First-principles data

We ran rVV10 on monoclinic ordered In0.5Ga0.5Br3 [C2] and found that its CBM effective mass is 0.32 m₀.
When orthorhombic MgSc2In [Pmmm] is calculated with MS-B86bl, the ΔH_f is -0.30 eV per atom.
When tetragonal ordered LiMg0.5Zn0.5As [P-4m2] (2/2 SL) is calculated with r²SCAN, the ΔH_f is -0.77 eV per atom.
When fergusonite YNbO4 is calculated with PET-OMAD-S (machine-learned potential), the θ_D from elastic constants is 492.2 K.
We ran GFN1-xTB (tight binding) on Sn2Ge5C [Cmm2] and found that its compression modulus is 74 GPa.
When rhombohedral ordered Mg0.4Cd0.4Hg0.2Te [R3m] is calculated with r²SCAN (remark: without LO-TO splitting), the highest-frequency Γ mode without LO–TO splitting is 272 cm⁻¹.
When trigonal Cd3Hg3S2Se4 [P-3m1] is calculated with r²SCAN, the minimum optical phonon frequency ω_min at the Γ point (imaginary modes negative) is -86.60 cm⁻¹.
We ran LDA on rhombohedral NaAg2BiBr6 [R3] and found that its ΔH_f is -1.03 eV per atom.
When alpha-CdSO4 (at p = 8 GPa) is calculated with HSE06, the calculated E_g^dir is 6.088 eV.
When Sc3CoAl3Ge2 [P-62m] (+1.5% biaxial strain in the (10-10) plane, other dimensions held) is calculated with PBEsol, the minimum optical phonon frequency ω_min at the Γ point (imaginary modes negative) is 162.7 cm⁻¹.
We ran PBEsol+D3 on 3C-SiC (biaxially strained by +0.5% in the (110) plane) and found that its mean atomic volume is 10.5 A^3/atom. Experiment gives unstrained SiC (F-43m) a volume of 10.35 Å³/atom (diffraction).
We ran PBEsol+SOC on tetragonal Sc2ZrZnN [P4/mmm] and found that its calculated energy gap is 0.00 eV.
We ran mBJ on orthorhombic HfGeO4 [Cmmm] (biaxially strained by +1% in the (001) plane) and found that its calculated E_g^dir is 3.451 eV.
We ran CAM-B3LYP+SOC on Pb2HgSe2Te [P-3m1] and found that its calculated energy gap is 2.24 eV.
We ran r²SCAN on orthorhombic PdP2S6 [Pmna] and found that its average high-frequency dielectric constant is 7.049 and its orientationally averaged refractive index in the long-wavelength limit is 2.655.
When AlSiP [P3m1] (-4.5% biaxial strain in the (0001) plane, other dimensions held) is calculated with PBEsol+D3(BJ), the energy relative to the unstrained structure is 62.36 meV/atom and the avg. in-plane stress (+ = tension) is -12.03 GPa.
We ran DD-RSH-CAM+SOC on orthorhombic SnSTe [I2_12_12_1] (uniaxially strained by -1% along [100]) and found that its calculated E_g^dir is 2.201 eV.
We ran SevenNet-l3i5 (machine-learned potential) on hexagonal IrRuGe [P-62m] (remark: without LO-TO splitting) and found that its highest-frequency Γ mode without LO–TO splitting is 292 cm⁻¹.
We ran r²SCAN on RbK2ScCl6 [R-3] (+1.5% uniaxial strain along [11-20], other dimensions held) and found that its average nearest-neighbor distance is 2.708 Å, its smallest first-neighbour distance of chlorine is 2.505 Å and its longest center-to-vertex distance in the Cl coordination polyhedron is 2.508 Å.
When FeRh2In [R-3m] (-1% biaxial strain in the (0001) plane) is calculated with r²SCAN (remark: not the ground state), the electronic DOS in a window of about ±0.4 eV centered on the Fermi energy is 0.581 states/eV per atom, the max. Γ phonon freq. (computed cell) is 223.2 cm⁻¹, the largest local spin magnetic moment μ_spin is 3.538 Bohr magnetons, the energy relative to the unstrained structure is 3.185 meV/atom and the avg. in-plane stress (+ = tension) is -3.399 GPa.
We ran PBEsol on tetragonal AlNbO4 [I-4m2] (biaxially strained by -1% in the (001) plane) and found that its minimum optical phonon frequency ω_min at the Γ point (imaginary modes negative) is 176.5 cm⁻¹, its isotropic average of the lattice thermal conductivity tensor at room temperature is 13.42 W m-1 K-1, its phonon thermal conductivity κ_ph in the plane normal to c at room temperature is 15.76 W m-1 K-1, its c-axis component of the lattice thermal conductivity tensor at room temperature is 8.733 W m-1 K-1 and its mean κ_lat of the monoisotopic crystal at room temperature is 13.43 W m-1 K-1. As measured, unstrained AlNbO4 (C2/m) has a thermal conductivity of 2 W/(m K) (polycrystal, 90.6% dense, 298 K, laser flash with DSC heat capacity).
We ran r²SCAN on monoclinic ordered Mg0.5Zn0.5BeSe0.5S1.5 [Cm] and found that its CBM effective mass is 0.43 m₀.
When orthorhombic Ca2RuNi2 [Immm] is calculated with AM05, the ΔH_f is 0.04 eV per atom.
We ran r²SCAN on NbMo2 [Cmcm] and found that its ΔH_f is -0.12 eV per atom.
When cubic Ag3AsO4 [P-43n] (biaxially strained by +3% in the (001) plane) is calculated with MGGAC (remark: doubtful: the gap is so narrow that the bands may be crossed or inverted), the calculated E_g^dir is 0.272 eV. Measurements on unstrained Ag3AsO4 (P-43n) find a band gap of 1.55 eV (powder, diffuse reflectance).
We ran HSE06 on AgGaTe2 [I-42d] and found that its calculated E_g^dir is 1.188 eV. As measured, it has a band gap of 1.32 eV (chalcopyrite, 300 K).
We ran r²SCAN on TiZr3Cu2 [P4mm] and found that its mean atomic volume is 18.3 A^3/atom.
When trigonal HfV2C3 [P-3m1] is calculated with HSE06, the electronic DOS in a window of about ±0.2 eV centered on the Fermi energy is 0.260 states/eV per atom.
We ran PET-OMat-S (machine-learned potential) on hexagonal Mo3Rh [P6_3/mmc] and found that its mean atomic volume is 15.4 A^3/atom.
We ran PET-MAD-S 1.6 (machine-learned potential) on rhombohedral FrRb2Ag3P2 [R-3m] and found that its minimum optical phonon frequency ω_min at the Γ point (imaginary modes negative) is 40.32 cm⁻¹.
When monoclinic Rb2LaYTe4 [P2/m] is calculated with r²SCAN, the average high-frequency dielectric constant is 5.568 and the orientationally averaged refractive index in the long-wavelength limit is 2.360.
When tetragonal ordered InAs0.25P0.25Sb0.5 [I-4] (uniaxially strained by -1% along [001]) is calculated with MACE-MPA-0+D3(BJ) (machine-learned potential), the minimum optical phonon frequency ω_min at the Γ point (imaginary modes negative) is 41.44 cm⁻¹.